GGA-PBE gives TaMo2 [Fmmm] an average volume per atom of 16.5 A^3/atom. GGA-PBEsol gives Sc3BTl [Pm-3m] (remark: doubtful: differences from other cells or methods may come from unequal k-meshes, smearings or other settings) a highest zone-center phonon frequency of the computed cell of 522.3 cm-1. PET-OMat-S (machine-learned potential) predicts that Bi2FeRuO6 [R3] (remark: doubtful: the cell and its end members may not have kept one structure) has an energy of mixing ΔE_mix (reference states: BiRuO3 and BiFeO3, both in space group R3c) of -8.130 meV atom⁻¹. GGA-PBE gives a (100)-oriented surface of CaFeCoAs2 [I-4m2] (3.9 Å slab) (remark: doubtful) a workfunction of 4.54 eV. GGA-PBEsol predicts that the (100) surface of MgZn4S5 [I-4] (4.3 Å film) has a specific surface energy of 0.79 J/m^2. LDA+U gives an Ag substitutional on Zn (site 2 of 5) in CdZn5O6 [P3m1] (site fraction 1/20) (remark: doubtful) a net μ_spin per cell of 0.000 Bohr magnetons and a maximum local spin moment of 0.000 Bohr magnetons. r²SCAN gives a neutral Li interstitial defect in HfGeSi4N8 [I-4] (28-atom simulation cell) a calculated widest gap in the density of states around E_F of 1.903 eV and a calculated HOMO-LUMO gap of 0.000 eV. GGA-PBE predicts that the (100) surface of GaB2As3 [Imm2] (7.2 Å film) has a specific surface energy of 0.78 J/m^2. LDA predicts that a (010)-oriented surface of Li3AlGa2S3Se3 [Cm] (16.5 Å slab) has a valence band maximum below the vacuum level of 5.64 eV. r2SCAN+rVV10+SOC gives ordered CdSe0.5S0.5 [Cm] (remark: doubtful: it includes the strain energy of another functional's geometry) an energy of mixing ΔE_mix (reference states: CdSe and CdS, both in space group P63mc) of 2.464 meV atom⁻¹. r2SCAN+D3(BJ) predicts that BaCdPF [P4/nmm] has an average volume per atom of 22.1 A^3/atom. GGA-PBE gives NaCuSe [Cmme] (biaxially strained by +0.8% in the (110) plane) a calculated HOMO-LUMO gap of 0.000 eV. GGA-PBEsol predicts that a (11-20)-oriented surface of AuAlSn2 [P-3m1] (4.5 Å slab) has a specific surface energy of 0.66 J/m^2. r2SCANh gives a S substitutional on N (site 5 of 6) in GaAl2N3 [P3m1] (site fraction 1/24) a calculated widest gap in the density of states around E_F of 2.414 eV, a calculated HOMO-LUMO gap of 0.578 eV, a net μ_spin per cell of 0.997 Bohr magnetons and a maximum local spin moment of 0.054 Bohr magnetons. Measurements on GaAl2N3 (alloy, P63mc) find a band gap of 4.87 eV (film, optical transmittance and reflectance). HSE06@PBE predicts that a (100)-oriented surface of ordered Hf0.5Zr0.5O2 [I-4m2] (6.0 Å slab) has a calculated bandgap of 5.57 eV. GGA-PBE predicts that a (110)-oriented surface of VNiP [F-43m] (7.6 Å slab) has a N(E) within ~0.2 eV of E_F of 1.036 states/eV per atom, a spin polarisation of the electronic states near the Fermi level of 52.22 % and a maximum local spin moment of 2.096 Bohr magnetons. GGA-PBEsol gives the (11-20) surface of In2PSb [P3m1] (6.6 Å film) a specific surface energy of 0.44 J/m^2. AM05 gives a (100)-oriented surface of In5Sb4Bi [Imm2] (7.0 Å slab) (remark: doubtful: it includes the strain energy of another functional's geometry) a specific surface energy of 0.40 J/m^2. GGA-PBEsol predicts that a K substitutional on Na (site 3 of 3) in ordered NaCl0.8Br0.2 [C2/m] (site fraction 1/15) (remark: doubtful: it relaxed to a cell whose proportions differ from the given one's by over 8%) has a ΔE_sub of -0.12 eV. r²SCAN gives a (11-20)-oriented surface of GaAlNP [R3m] (10.3 Å slab) a valence band maximum below the vacuum level of 4.64 eV. PET-OMat-S+D3(BJ) (machine-learned potential) predicts that a (010)-oriented surface of GeSi2N4 [P2_1/m] (4.4 Å slab) has a specific surface energy of 2.84 J/m^2. PET-OMAD-S (machine-learned potential) predicts that Ga6P3SbAs2 [C2] has an average volume per atom of 22.2 A^3/atom. GGA-PBE gives LaBi3 [Pm-3m] a calculated bandgap of 0.00 eV. HSE06@PBE gives the neutral O vacancy (site 2 of 6) in ordered Hf0.25Zr0.75O2 [Pmm2] (24-atom simulation cell) a calculated widest gap in the density of states around E_F of 3.536 eV and a calculated HOMO-LUMO gap of 1.976 eV. GGA-PBE predicts that a two-dimensional (2D) nanosheet of Sn3S2Se4 [C2/m] (2 layers thick) has an E_vac − E_CBM of 5.07 eV. GGA-PBEsol predicts that ScInGaAlS6 [Cm] has a directional harmonic mean hole mass ⟨1/m_h*⟩⁻¹ of 0.584 m_0. GGA-PBE predicts that O3-NaRuO2 has a length of lattice vector a of 3.101 Å, a unit-cell edge length c of 16.04 Å, a ρ of 5.821 g cm⁻³, a mean nearest-neighbor separation of 2.170 Å and a minimum distance between any two atoms of 2.097 Å. Measurements on it find a = 3.018, c = 16.493 Å (diffraction). MACE-MPA-0 (machine-learned potential) gives ordered Sn0.25Si0.75C [P3m1] an average volume per atom of 11.9 A^3/atom. GGA-PBE predicts that a two-dimensional (2D) nanosheet of Sb3GaSe2Te4 (remark: doubtful) has an E_vac − E_CBM of 4.60 eV. r2SCAN+rVV10 gives the neutral O vacancy in beta-cristobalite SiO2 [I-42d] (supercell size: 24 atoms, chemical potential limit: O-rich) (remark: doubtful: it includes the strain energy of another functional's geometry) an E_form of 5.62 eV. r²SCAN predicts that a (110)-oriented surface of chalcopyrite MgSiAs2 (10.5 Å slab) has a valence band maximum below the vacuum level of 5.42 eV. PW91 gives a (110)-oriented surface of L10 MnGa [P4/mmm] (7.5 Å slab) (remark: doubtful: it includes the strain energy of another functional's geometry) a specific surface energy of 1.28 J/m^2.